First-principles data

cesium magnesium iodide [P6<sub>3</sub>/mmc], (21-30) surface by r2SCAN meta-GGA (remark: perhaps lowered by a distortion) → γ<sub>surf</sub> 0.1 J m-2
barium monosilicide [Cmcm] by r2SCAN meta-GGA → volume 32 Å3/atom [measured: volume 30.97 Å³/atom (diffraction)]